alunite (KAl3(SO4)2(OH)6) | r2SCAN0 | θD: 678 K
Al1 I3 (P21/c) | r2SCAN | lattice parameter c: 12.267 Å | crystallographic angle β: 108.10 °
Ba1 In2 La2 Se7 (Pbam) | PBE | average volume per atom: 28.4 Å3/atom
Ba1 Co1 F4 (Cmc21), geometry: r2SCAN+U | HSE06 (remark: on the structure from r²SCAN+U) | clamped-ion dielectric permittivity ε(∞): 2.36
B20 CrSi | rev-vdW-DF2 | heat of formation: -0.26 eV/atom; vs experimental value: formation enthalpy = -15 kcal/mol (298 K)
Bi2Hg3S2Cl8 (C2/m), on the r2SCAN+rVV10 structure | G0W0 and the Bethe-Salpeter equation, for the lowest exciton, which may be dark or indirect (remark: estimated for the indirect exciton, with the direct one at 4.29 eV) | calculated optical band gap: 4.17 eV; vs experimental value: band gap = 3.26 eV (optical measurement)
calcite-type ZnCO3 | PBE+D3 | C33: 150 GPa | C44: 40.6 GPa | C66: 65.7 GPa
beta-GaS (P63/mmc) | revPBE+D3 | clamped-ion dielectric permittivity ε(∞): 6.65; vs experimental value: electronic permittivity = 5.3 (hexagonal, along c)
body-centered cubic Rb | PBE0 | cell parameter a: 5.734 Å; vs experimental value: a = 5.705 Å (bcc, 293 K)
half-Heusler LuPtBi | BLYP | longitudinal sound velocity: 3.20 km/s | shear-wave speed: 1.65 km/s | θD: 185 K; vs experimental value: Debye temperature = 190 K (cubic half-Heusler, calorimetric, specific heat)
C15 YbAl2 | PBEsol | cell parameter a: 7.787 Å; vs experimental value: a = 7.877 Å (Cu2Mg type)
hexagonal Mn3Ge (P63/mmc) | revPBE+D3 | spin magnetic moment of Mn: 1.80 μ_B; vs experimental value: ordered moment = 2.2 μB (for Mn, give or take 0.1, at 10 K, by polarised neutron diffraction, on a single crystal)